Computed values

With r2SCAN+rVV10, we obtain for Sc3CoGa3Ge2 in P-62m (+1.5% [1-100] uniaxial strain) a volume of 16.6 Å³/atom.
Calculations on SrTaAsO6 in P312 with hybrid DFT (HSE06) yield a computed minimum direct band gap of 4.458 eV and a hole conductivity effective mass (directional harmonic mean) of 6.517 m0.
With SevenNet-0 (machine-learned potential), we obtain for La2NiCu in Fm-3m a θ_D from elastic constants of 135.5 K.
Calculations on AuCl3 in P21/c with rev-vdW-DF2 yield a median optical excitation energy of 3.808 eV.
With DFT (r2SCAN), we obtain for TaNb3As2N2 in Cm (at 4.5 GPa) a first-shell N bond distance (max.) of 2.353 Å and a volume change of -1.903 %.
With TM, we obtain for TaRhCoZn in F-43m (+1.2% biaxial strain parallel to (110)) a net magnetization of 0.25 Bohr magnetons per atom.
Calculations on AuSbSe in C2/m (at 6 GPa) with DFT (PBEsol) yield a volume of 22.2 Å³/atom.
With DFT (r2SCAN), we obtain for Cs2RhBr5 in P4/mmm a formation energy per atom of -1.40 eV per atom.
With SevenNet-l3i5 (machine-learned potential), we obtain for FeGe2 in I4/mcm a volume of 14.5 Å³/atom.
Calculations on gurimite (Ba3V2O8) (+2% biaxial strain parallel to (0001)) with DFT (PBEsol) yield a hole conductivity effective mass (directional harmonic mean) of 2.243 m0, a ΔE vs. the undeformed cell of 4.137 meV atom⁻¹ and a half-trace of the in-plane stress tensor (compression negative) of 2.291 GPa.
Calculations on SnSi8C in R3m with DFT (r2SCAN) yield a formation energy per atom of 0.30 eV per atom.
With DFT (r2SCAN), we obtain for MoRh in Cmmm a crystal density of 11.21 g cm⁻³, a mean distance to the closest neighbouring atom of 2.588 Å, an a-axis length of 6.417 Å, a b-axis length of 6.617 Å, a unit-cell edge length c of 2.774 Å and a Mo-site bond length averaged over the 11 nearest neighbours of 2.719 Å.
With vdW-DF-C09, we obtain for Zr4CrAlN2 in P-6m2 (remark: doubtful) an average DOS within approximately ±0.2 eV of the Fermi level of 1.242 states/eV per atom.
With DFT (PBEsol), we obtain for GaAlNSb in P3m1 a formation energy per atom of 0.03 eV per atom.
With DFT (PBEsol), we obtain for GdFeO3-type SrRuO3 a volume of 11.9 Å³/atom. When it is measured, the volume is 12.08 Å³/atom (diffraction).
With DFT (r2SCAN), we obtain for TaWCo6 in Pmm2 (-1% biaxial strain parallel to (001)) a net magnetization of 0.44 Bohr magnetons per atom.